Simulation summary

A sheet of SnS2 was studied in HSE, where its VBM depth below vacuum equals 7.4 eV.
Within GGA-PBE, hcp gold (under biaxial strain of -0.5% in the (11-20) plane) is found to have a strain-induced change in total energy of -0.409 meV atom⁻¹ and an average in-plane normal stress (+ tensile, − compressive) of 0.114 GPa.
Within mBJ, ordered Ge0.125Si0.875 (No. 35) (at 3 gigapascals) is found to have a calculated minimum direct band gap of 1.007 eV.
Within GGA-PBEsol, Zr2InC (No. 194) (using the Ti2InC cell parameters) is found to have a density of states within about 0.2 eV of the Fermi energy of 0.328 states/eV per atom.
Within LAK, BiScAl2O6 (No. 121) (at 4 gigapascals) is found to have a harmonic mean of the directional hole effective masses of 1.098 m_e.
cubic perovskite KPbCl3 was studied in DFT-LDA, where its single-crystal elastic constant C44 equals 2.65 GPa, its Poisson's ratio (Hill) equals 0.355, its polycrystalline P-wave velocity equals 3.391 km/s, its polycrystalline transverse sound velocity equals 1.607 km/s and its θD^el equals 167.7 K.
Within GGA-PBE, NaYbSe2 (No. 166) (-3% strain applied along the [1-100] axis) is found to have a lattice parameter along the a axis of 3.995 angstrom, a lattice constant c of 21.16 angstrom, a crystallographic density Dx of 5.922 g/cc, a mean NN distance of 2.854 angstrom, a minimum first-shell coordination distance d_min of Yb of 2.805 angstrom and a maximum first-shell bond length around ytterbium of 2.835 angstrom. Experimentally, unstrained NaYbSe2 (R-3m) has a = 4.057, c = 20.772 Å (298 K, diffraction).
Within MS2, NaPdIn (No. 216) (at 1.5 gigapascals) is found to have a volume per atom of 22 A^3/atom.